Simulation summary

rock-salt AlAs [Fm-3m] (+3% biaxial strain in the (001) plane, other dimensions held) was studied in PBE, where its density of states within about 0.2 eV of the Fermi level equals 0.431 states/eV per atom, its mean Fermi velocity equals 7.190 10⁵ m/s, its energy relative to the unstrained cell equals 19.90 meV/atom and its mean in-plane stress, positive in tension equals 5.032 GPa. InGa₄As₂Sb₃ [R3m, No. 160] (under biaxial strain of +3% in the (0001) plane, other dimensions fixed) was studied in PBEsol, where its density of states within about 0.2 eV of the Fermi level equals 0.039 states/eV per atom, its energy relative to the unstrained cell equals 18.57 meV/atom and its mean in-plane stress, positive in tension equals 3.489 GPa. bcc iron [Im3̄m, No. 229] was studied in PBE, where its density of states within about 0.2 eV of the Fermi level equals 0.961 states/eV per atom, its mean Fermi velocity equals 3.951 10⁵ m/s, its spin polarisation near the Fermi level equals 47.38 %, its largest spin moment on one atom equals 2.236 μB, its Drude plasma energy (mean over directions) equals 6.596 eV and its resistivity times mean free path, ρλ (mean over directions) equals 5.542 10⁻¹⁶ Ω m². Experiment gives Fe (Im-3m) an ordered moment of 2.22 μB (bcc, for Fe, polarised neutron diffraction) and a plasma energy of 4.09 eV (by Drude fit to optical constants). Mg₄VN₄ [P4̄3m, No. 215] was studied in PBEsol, where its density of states within about 0.2 eV of the Fermi level equals 0.333 states/eV per atom, its spin polarisation near the Fermi level equals 99.15 % and its largest spin moment on one atom equals 0.970 μB. Within PBE, RuIrCo₂ [C2/m, No. 12] (uniaxial strain ε = -0.8% along [010]) is found to have a density of states within about 0.2 eV of the Fermi level of 1.436 states/eV per atom, a mean Fermi velocity of 3.330 10⁵ m/s, a spin polarisation near the Fermi level of -8.26 %, a largest spin moment on one atom of 1.193 μB, an energy relative to the unstrained cell of 1.046 meV/atom and a uniaxial stress, positive in tension of -3.344 GPa. Within PBEsol, ZnGeSn₂N₄ [I4̄, No. 82] (-1.6% (001) biaxial strain) is found to have a density of states within about 0.2 eV of the Fermi level of 0.202 states/eV per atom, an energy relative to the unstrained cell of 3.231 meV/atom and a mean in-plane stress, positive in tension of -2.030 GPa. Within PBE, Zn₄Bi₂S [P4/mmm, No. 123] is found to have a density of states within about 0.2 eV of the Fermi level of 0.391 states/eV per atom. CuPt-ordered In2AsSb [R3m] was studied in PBE+D3(BJ) (remark: doubtful), where its density of states within about 0.2 eV of the Fermi level equals 0.030 states/eV per atom. An atomically thin sheet of CuAlAsI (under an in-plane biaxial strain of +1.2%) was studied in PBEsol, where its density of states within about 0.2 eV of the Fermi level equals 0.527 states/eV per atom. Within PBE, 4H-copper [P6₃/mmc, No. 194] is found to have a density of states within about 0.2 eV of the Fermi level of 0.312 states/eV per atom. Within PBE, hexagonal close-packed magnesium (under biaxial strain of -2.4% in the (112̄0) plane, other dimensions fixed) (remark: doubtful) is found to have a density of states within about 0.2 eV of the Fermi level of 0.369 states/eV per atom. Ti₄B₃C [Pm, No. 6] (+0.8% (001) biaxial strain) was studied in optB88-vdW, where its density of states within about 0.2 eV of the Fermi level equals 0.475 states/eV per atom. Ru₂FeSn [Fm3̄m, No. 225] was studied in LDA, where its density of states within about 0.2 eV of the Fermi level equals 0.830 states/eV per atom, its mean Fermi velocity equals 3.005 10⁵ m/s, its spin polarisation near the Fermi level equals 39.25 % and its largest spin moment on one atom equals 2.850 μB. As measured, it has an ordered moment of 3.16 μB (for Fe, 15 K, neutron powder diffraction). HfNbC₂ [P4/mmm, No. 123] (+1.5% (001) biaxial strain) was studied in PBEsol, where its density of states within about 0.2 eV of the Fermi level equals 0.301 states/eV per atom, its mean Fermi velocity equals 7.066 10⁵ m/s, its energy relative to the unstrained cell equals 10.70 meV/atom and its mean in-plane stress, positive in tension equals 9.574 GPa. Within r2SCAN+SOC, bismuth antimonide [P4/mmm, No. 123] (initial space group P4/mmm) is found to have a density of states within about 0.2 eV of the Fermi level of 0.537 states/eV per atom. An atomically thin sheet of TaMo₂S₅Se was studied in vdW-DF-cx, where its density of states within about 0.2 eV of the Fermi level equals 0.339 states/eV per atom. Within PBE, Fe₂CoNi [Pmmm, No. 47] (+3% (100) biaxial strain) is found to have a density of states within about 0.2 eV of the Fermi level of 0.999 states/eV per atom, a mean Fermi velocity of 2.952 10⁵ m/s, a spin polarisation near the Fermi level of -57.85 % and a largest spin moment on one atom of 2.614 μB. TaAl [Cmmm, No. 65] (lattice fixed to that of WAl) was studied in r²SCAN, where its density of states within about 0.2 eV of the Fermi level equals 0.419 states/eV per atom and its mean Fermi velocity equals 6.280 10⁵ m/s. Within PBEsol, HfVN2 [P-6m2] (+2.4% biaxial strain in the (0001) plane, other dimensions held) is found to have a density of states within about 0.2 eV of the Fermi level of 0.535 states/eV per atom, a mean Fermi velocity of 3.073 10⁵ m/s, an energy relative to the unstrained cell of 23.06 meV/atom and a mean in-plane stress, positive in tension of 14.82 GPa. CuSn₃O₄ [P4mm, No. 99] (+3% (001) biaxial strain) was studied in optB88-vdW, where its density of states within about 0.2 eV of the Fermi level equals 0.234 states/eV per atom. MnFePd₆ [Fm3̄m, No. 225] was studied in PBE, where its density of states within about 0.2 eV of the Fermi level equals 0.794 states/eV per atom, its spin polarisation near the Fermi level equals -19.71 % and its largest spin moment on one atom equals 3.765 μB. NbRu₂Al [P4/mmm, No. 123] (uniaxial strain ε = +1.2% along [100]) was studied in PBEsol, where its density of states within about 0.2 eV of the Fermi level equals 0.310 states/eV per atom. RuNi₃GeSi₃ [Pm, No. 6] was studied in PBEsol, where its density of states within about 0.2 eV of the Fermi level equals 0.230 states/eV per atom. Within TPSS, MoCrSi2 [P21] (-1.6% biaxial strain in the (100) plane) is found to have a density of states within about 0.2 eV of the Fermi level of 0.851 states/eV per atom.